First-principles data

compound; space group; system; method; remark; result; experiment
barium hafnium antimonide (BaHfSb2); R-3m, no. 166; -; r²SCAN; -; "density of states within about 0.2 eV of the Fermi level 0.177 states/eV per atom; mean Fermi velocity 5.606 10⁵ m/s"; -
tin silicide (SnSi3); R3m, no. 160; -0.8% biaxial strain in the (0001) plane; PBEsol; -; volume 23.0 Å³/atom; -
Cu3Al5 intermetallic; Fmm2, no. 42; -; r²SCAN; -; volume 14.0 Å³/atom; -
HgMg3Te2Se2; Amm2, no. 38; -; LDA; -; bulk modulus 45 GPa; -
barium platinum telluride (BaPtTe); I41md, no. 109; -; PBEsol; -; volume 28.1 Å³/atom; -
SrZnO2; Cmcm; -; BEEF-vdW; -; volume 14.6 Å³/atom; SrZnO2 (Pnma): volume 13.90 Å³/atom (diffraction)
Zn2SnSiN4; I-4, no. 82; -1% biaxial strain in the (001) plane; LDA; -; "energy relative to the unstrained cell 1.712 meV/atom; mean in-plane stress, positive in tension -2.443 GPa"; -
Gd5In; P4/mmm; -; HISS; doubtful: it relaxed to a cell whose proportions differ from the given one's by over 8%; computed band gap 0.00 eV; -